Simulation summary

Q: What does PBE give for ordered Al0.75Ga0.25Sb (P-43m, #215)?
A: The cell length a is 6.228 angstrom, the mass per unit volume is 4.384 g cm⁻³, the average nearest-neighbor distance ⟨d_NN⟩ is 2.697 angstrom, the minimum first-shell distance around Sb is 2.697 angstrom and the distance from Sb to its farthest first-shell neighbor is 2.697 angstrom.

Q: What does PBE+U give for Eu3Ba2Ge7 (P-62m, #189)?
A: The cell length a is 9.549 angstrom and the c is 4.327 angstrom.

Q: What does PBE+U give for MnAg3Li5O6 (Cc, #9)?
A: The cell length a is 9.652 angstrom, the b lattice parameter is 5.904 angstrom, the c is 13.31 angstrom and the β (conventional cell) is 103.7 °.

Q: What does PBE give for Au3Co3O8 (R32, #155)?
A: The cell length a is 7.844 angstrom, the mass per unit volume is 8.671 g cm⁻³ and the average nearest-neighbor distance ⟨d_NN⟩ is 1.918 angstrom.

Task: estimate the PBEsol result for Co3Sn2S2 (R-3m).
Answer: cell length a 5.290 angstrom, c 12.98 angstrom, mass per unit volume 7.574 g cm⁻³ and average nearest-neighbor distance ⟨d_NN⟩ 2.282 angstrom
Measurements on it find a = 5.372, c = 13.197 Å (powder neutron diffraction at room temperature) and a density of 7.23 g/cm³ (rhombohedral, calculated from lattice parameters).

Task: estimate the PBE+U result for Ni3Ba2F10 (C2/m, #12).
Answer: cell length a 18.72 angstrom, b lattice parameter 6.016 angstrom, c 7.910 angstrom and β (conventional cell) 111.8 °
Measurements on it find a = 18.542, b = 5.958, c = 7.821 Å (diffraction structure determination, on the paper's own axes).

Task: estimate the rVV10 result for TiHf3S5Se3 (P3m1, #156).
Answer: cell length a 3.667 angstrom, c 23.81 angstrom, mass per unit volume 5.872 g cm⁻³ and average nearest-neighbor distance ⟨d_NN⟩ 2.573 angstrom

Task: estimate the PBE result for InCu2Fe2Mn (Cmc2_1, #36).
Answer: cell length a 4.721 angstrom, b lattice parameter 8.780 angstrom and c 8.103 angstrom